Computed values

| Formula | Space group | Case | Functional | Remark | Result | measured |
|---|---|---|---|---|---|---|
| AlSb | F-43m | (110) surface, 15.4 Å film | PBE | - | surface energy 0.55 J/m² | - |
| Ge | - | - | PET-OMat-S (machine-learned potential) | - | volume 24.0 Å³ per atom | volume 22.64 Å³/atom (298 K, diffraction) |
| chalcopyrite CuInS2 | - | - | r2SCAN | doubtful: it includes the strain energy of another functional's geometry | formation energy -0.65 eV per atom | formation enthalpy -222 kJ/mol (give or take 0.034, from 902 to 1,110 K, by Knudsen-cell mass spectrometry) |
| BiSb3STe5 | No. 8 | neutral Te monovacancy (site 3 of 5), 30-atom host supercell, chemical potentials taken from the elemental phases | PBE+D3 | doubtful: it includes the strain energy of another functional's geometry | formation energy 1.17 eV | - |
| intermetallic TiVFe2 | No. 123 | - | PBEsol | - | density of states within about 0.2 eV of the Fermi level 0.939 states/eV per atom; mean Fermi velocity 2.481 10⁵ m/s; spin polarisation near the Fermi level 59.90 %; largest spin moment on one atom 0.544 μB | - |
| TlGaPAs | R3m | (11-20) surface, 8.3 Å film | LDA | - | ionization energy 5.13 eV | - |
| B1 CsBr | - | neutral Br monovacancy, 32-atom simulation cell, Br-rich chemical potentials | PBEsol | - | formation energy 4.07 eV | - |
| γ-TiFeH2 | No. 65 | - | r2SCAN | doubtful | density of states within about 0.4 eV of the Fermi level 0.610 states/eV per atom | - |
| Hf2ZrSe4Te2 | C2/m | - | PBE+D3(BJ) | - | volume 26.0 Å³ per atom | - |
| intermetallic HfWCo (110) | No. 69 | 4.3 Å slab | PBEsol | - | surface energy 2.59 J/m² | - |
| ZrPtS2Te2 | No. 6 | freestanding sheet, layer count 2 | rev-vdW-DF2 | doubtful | work function 4.57 eV | - |
| Ti2CN (10-10) | No. 166 | 5.2 Å slab | PBE | - | density of states within about 0.2 eV of the Fermi level 0.635 states/eV per atom | - |